Calculated properties

According to MACE-MPA-0 (machine-learned potential), Ta2VC2Si in I4mm has a min. optical phonon freq. at Γ (imag. as negative) of 81.41 cm⁻¹.
According to r²SCAN+SOC, CaPtSi3 in I4mm has a volume per atom of 18 Å³ per atom.
At the GGA-PBEsol level, LuAsO4 (lutetium arsenate) in I4_1/a (in the LuVO4 lattice) (remark: without LO-TO splitting) shows an ω_max(Γ) of 786 cm⁻¹. Experiment gives unstrained LuAsO4 (I41/amd) a highest zone-centre phonon of 905 cm⁻¹ (polarised Raman).
According to rVV10, MnFeSe2 in P-4m2 (remark: doubtful: the run may have ended in a false, metastable or unconverged electronic or spin state) has a second-order elastic constant C12 of 80.02 GPa, a second-order elastic constant C13 of 22.94 GPa, a second-order elastic constant C33 of 55.43 GPa, a second-order elastic constant C44 of 12.65 GPa and a maximum atom-resolved spin moment of 1.894 Bohr magnetons.
According to rVV10, Ba4Cl3FAt4 in I-42m has a volume per atom of 36 Å³ per atom.
According to r²SCAN, PbSn3Se2S2 in Cmmm has a volume per atom of 26 Å³ per atom.
According to PET-OMat-S (machine-learned potential), Hg4SeTe3 in Pm (on the lattice of Cd4SeTe3) (remark: without LO-TO splitting) has an ω_max(Γ) of 151 cm⁻¹.
At the PET-OMAD-S+D3(BJ) (machine-learned potential) level, InSb3STeSe4 in Cm shows an arithmetic mean of the Voigt and Reuss shear moduli of 20.92 GPa, a Young's modulus E in the Hill approximation of 54.49 GPa, a largest normal-mode wavenumber at the simulation cell's Brillouin-zone center of 208.9 cm⁻¹, an excess enthalpy over a mechanical mixture of Cm InSb3STe5 and Cm InSb3SSe5 of 0.659 meV per atom and a Voigt-Reuss-Hill Poisson ratio ν_VRH of 0.303.
According to PET-OMat-S (machine-learned potential), Be2Zn3S3Se2 in R3m has an arithmetic mean of the Voigt and Reuss shear moduli of 38.18 GPa, a Young's modulus E in the Hill approximation of 96.95 GPa, a second-order elastic constant C11 of 120.4 GPa, a second-order elastic constant C12 of 46.80 GPa, a second-order elastic constant C13 of 36.94 GPa and a second-order elastic constant C33 of 150.3 GPa.
According to GGA-PBEsol, TaZrC in P31m (in the TaNbC lattice) has an e-ph resistivity at room temperature (I ∥ ab) of 67.19 μΩ·cm, a ρc (phonon-limited, 300 K) of 58.62 μΩ·cm, a λep of 0.453 and an electron MFP at room temperature of 3.248 nm.
At the r²SCAN level, LaInSe2 in Pmn2_1 shows a direction-averaged hole mass mh (harmonic mean) of 0.320 m_e.
At the GGA-PBEsol level, ZnScAlSe3Te in P1 shows a conduction-band effective mass of 0.50 m_e.
According to PBEsol+DMFT, Pd3In2Ge in P6/mmm has a largest long-lived d-shell local moment in the paramagnetic state of 0.018 Bohr magnetons, a largest instantaneous d-shell moment m_inst of 0.716 Bohr magnetons and a mass enhancement factor of 1.023.
At the r²SCAN level, Ca2Y4PtAu5 in I4/mmm shows a density of states N(E) averaged over approximately EF ± 0.4 eV of 0.555 states/eV per atom, a largest normal-mode wavenumber at the simulation cell's Brillouin-zone center of 195.8 cm⁻¹ and an excess enthalpy over a mechanical mixture of P4/mmm CaY2Au3 and P4/mmm CaY2Pt3 of -4.941 meV per atom.
According to vdW-DF2, Ba2GaBiO6 in Fm-3m has a volume per atom of 15 Å³ per atom.
At the MACE-MPA-0 (machine-learned potential) level, ordered In0.75Al0.25P0.5Sb0.5 in P3m1 shows a volume per atom of 30 Å³ per atom.
At the SevenNet-0 (machine-learned potential) level, IrGa2 in Fm-3m shows an E_form of -0.3 eV per atom.
At the GGA-PBEsol level, Ni2Ga2Sn in P-3m1 (-4.5% biaxial strain in the (0001) plane, other dimensions held) shows a min. optical phonon freq. at Γ (imag. as negative) of 135.7 cm⁻¹.
According to LDA, W3Fe in R-3m has a net magnetization of 0.0 μB per atom.
At the HSE level, VRhSb in F-43m (2.5 GPa) shows a calculated E_gap of 0.0 eV.
At the HSE level, ordered PbGe0.5Sn0.5 in P3m1 (-0.8% (0001) biaxial strain) shows a density of states N(E) averaged over approximately EF ± 0.2 eV of 0.111 states/eV per atom, a strain energy of 1.232 meV per atom and a mean in-plane stress σ∥ (positive = tensile) of -0.705 GPa.
According to LDA, CsHgInBr6 in P312 has an E_form of -1.3 eV per atom.
At the r²SCAN level, YZrP2 in R-3m shows a basal-plane ρλ of 13.92 10⁻¹⁶ Ω m² and a ρ0λ along c of 14.91 10⁻¹⁶ Ω m².
At the r²SCAN level, Ga2Al2N3P in Cmm2 shows a volume per atom of 13 Å³ per atom.